Calculated properties

Compound & Symmetry & Theory & Charge-transfer energy from the filled bands to the 4f shell [eV] & Valence of the lanthanide in the Hubbard-I limit \\
\hline
EuOCl (europium oxychloride) & P4/nmm, no. 129 & the Hubbard-I limit (on PBEsol, with multiplets scaled to measurement) & 3.0 & 3 \\
EuLi3MoN4 & I222, no. 23 & the Hubbard-I limit (on PBEsol, with multiplets scaled to measurement) & 1.6 & 3 \\
zircon-type europium orthovanadate & - & the Hubbard-I limit (on PBEsol, with multiplets scaled to measurement) & 3.6 & 3 \\
Eu2HfO5 & Imm2, no. 44 & the Hubbard-I limit (on PBEsol, with multiplets scaled to measurement) & 3.2 & 3 \\